Crystal	Space group	System	Functional	Remark	Result	measured
NaLiNb$_{2}$O$_{6}$	R3, #146	+4.5% shear strain between [0001] and [11-20]	HSE06@PBE	-	calculated electronic band gap 5.96 eV	-
In$_{2}$GaAs$_{3}$	I$\bar{4}$m2, #119	-	PET-OMat-S (machine-learned potential)	without LO-TO splitting	highest Γ-point phonon frequency 229 cm-1	-
GaIn$_{2}$BN$_{4}$	P3m1, #156	-	DFT (PBEsol)	-	direction-averaged hole mass m$_{h}$ (harmonic mean) 0.244 m₀	-
cubic HfO$_{2}$	Fm$\bar{3}$m, #225	-	DFT (PBE)	-	calculated smallest valence-to-conduction band gap at the same k-point 3.761 eV	HfO2 (monoclinic, P21/c): smallest direct gap = 5.61 eV (powder, 300 K, diffuse reflectance)